{"formula": "C14 ZrAl2(10-10) surface", "case": "9.1 Å film", "xc": "DFT (PBEsol)", "N(E) within ~0.2 eV of EF [states/eV per atom]": 0.613}
{"formula": "tetragonal Li3In(100) surface", "sg": "I4/mmm", "case": "6.3 Å film", "xc": "r2SCAN meta-GGA", "calculated bandgap energy [eV]": 0.00}
{"formula": "tetragonal SnCuO2", "sg": "P4mm", "case": "sheet, 3 layers", "xc": "PBE+D3(BJ)", "remark": "doubtful: the k-mesh, or the interpolation on it, may be too coarse", "N(E) within ~0.2 eV of EF [states/eV per atom]": 0.363}
{"formula": "rhombohedral ordered Cd0.2Zn0.8Se(11-20) surface", "sg": "R3m", "case": "6.1 Å film", "xc": "DFT-LDA", "remark": "doubtful: it includes the strain energy of another functional's geometry", "surface formation energy [J/m2]": 0.51}
{"formula": "orthorhombic MgCd2Te3", "sg": "Imm2", "xc": "PBE0@PBE", "calculated width of the largest electronic gap close to EF [eV]": 2.810, "calculated energy gap between occupied and unoccupied states [eV]": 2.810}
{"formula": "orthorhombic CuSe2(100) surface", "sg": "Pnnm", "case": "12.5 Å film", "xc": "r2SCAN+rVV10", "remark": "doubtful: it includes the strain energy of another functional's geometry", "surface formation energy [J/m2]": 0.63}
{"formula": "ReSSe", "sg": "R3m", "case": "sheet, 1 layer", "xc": "PBE+D3(BJ)", "WF [eV]": 4.23}
{"formula": "CrB-type NiB(001) surface", "case": "7.5 Å film", "xc": "r2SCAN+rVV10", "remark": "doubtful: it includes the strain energy of another functional's geometry", "surface formation energy [J/m2]": 3.03}
{"formula": "gray antimony (Sb)", "xc": "DFT (PBE)", "volume [Å^3/atom]": 32.0, "measured": "volume = 29.96 Å³/atom (4 K, diffraction)"}
{"formula": "Pb4SnSe5", "sg": "I4/mmm", "case": "(100) surface, 4.4 Å film", "xc": "r2SCAN meta-GGA", "calculated bandgap energy [eV]": 1.61}
{"formula": "PdNiInSb", "case": "(100) film, about 7 Å thick (on the ordered crystal's own axes), with Sn for the outermost In", "xc": "DFT (PBEsol)", "N(E) within ~0.2 eV of EF [states/eV per atom]": 0.469}
{"formula": "rhombohedral AgLiTa2O6", "sg": "R3", "case": "substitutional Pb on the Li site, 1 in 4", "xc": "DFT (PBE)", "cell parameter a [Å]": 5.560, "c [Å]": 13.95, "average distance from the dopant site to its 6 nearest neighbors [Å]": 2.611, "change in cell volume per atom [%]": 4.711}